Calculated properties

- IrAl5 (space group I4/mcm): r²SCAN density 5.45 g/cm³, energy above competing phases 10 meV/atom, cohesive energy 4.67 eV/atom, states at Fermi level 0.26 per eV per atom
- aluminum germanide (Al₈Ge) (space group I4/mmm), Cᵢ defect: r²SCAN (remark: sensitive to the k-mesh) binding energy of one added C atom -1.33 eV
- barium ruthenium germanide (BaRu₂Ge₂) (space group Fddd): r²SCAN density 7.44 g/cm³, energy above competing phases -124 meV/atom, cohesive energy 5.01 eV/atom, states at Fermi level 0.27 per eV per atom
- gallium ruthenium oxide (GaRu₂O₆) (space group P321): r²SCAN bulk modulus 241 GPa
- HfGeO4 (space group I41/a): HSE06 calculated least direct gap 6.40 eV, calculated band gap with spin-orbit coupling 6.22 eV, density 8.46 g/cm³, energy above competing phases -17 meV/atom
- protactinium iridium boride (Pa₂Ir₆B) (space group Fm3̄m): PBEsol shear modulus 74 GPa, Young's modulus 205 GPa
- Cu₃Ag intermetallic (space group P4/nmm), nonmagnetic calculation: r²SCAN density 9.58 g/cm³, cohesive energy 3.58 eV/atom, states at Fermi level 0.291 per eV per atom
- Fe13Ir3 (space group P4/mmm): r²SCAN net moment 2.4 μB/atom
- orthorhombic lanthanum tantalate: HSE06 calculated least direct gap 5.19 eV, density 7.76 g/cm³, energy above competing phases 7 meV/atom
- Ca₂O₁₂Rb₂S₃ langbeinite: r²SCAN volume 16 Å³/atom; vs experiment: volume = 15.46 Å³/atom (293 K, diffraction)
- La4PtSe3 (space group R-3m): HSE06 calculated band gap 0.0 eV
- CaZn4O5 (space group P3m1): r²SCAN+rVV10 energy of formation -1.9 eV/atom
- Ge(TeO3)2 (space group P21/c): r²SCAN+rVV10 energy of formation -1.4 eV/atom
- Mn₂Fe₇ intermetallic (space group P3̄m1), Oᵢ defect: r²SCAN volume that one added O atom takes up 7.1 Å³, change of the cell's net moment with one O atom added 0.51 μB
- CoIr4 (space group I4/m), dilute Cu solute: r²SCAN heat of solution of Cu 0.27 eV, heat of solution of Cu at saturation 0.27 eV, change of volume by one atom of Cu 0.7 Å³, excess of the heat at saturation over that from the element 0.00 eV
- Cd4TeSe3 (space group Pmm2): r²SCAN+rVV10 density 5.66 g/cm³, energy above competing phases 8 meV/atom, cohesive energy 2.66 eV/atom
- beta-molybdenum monoboride(111) surface (space group Cmcm): r²SCAN+rVV10 surface energy 3.0 J/m2
- CaMnO₂₄Sr₇Ti₇ (space group R3m): r²SCAN+U+rVV10 energy of formation -3.4 eV/atom
- perovskite lanthanum scandate: PBE0 net moment 0.0 μB/atom
- Sr6Mg23 (space group Fm-3m): r²SCAN net moment 0.0 μB/atom
- Ti₂Al₃ intermetallic (space group P4/m): r²SCAN volume 16 Å³/atom
- LaSbS (space group P4/nmm), no spin: r²SCAN+rVV10 density 6.17 g/cm³, cohesive energy 5.21 eV/atom, states at Fermi level 0.089 per eV per atom
- sodium copper titanium sulfide (NaCuTiS₃) (space group Pnma): r²SCAN+rVV10 bulk modulus 50 GPa
- zirconium lead carbide (Zr₃PbC) (space group Cmcm), (130)-oriented surface: r²SCAN+rVV10 work function 3.8 eV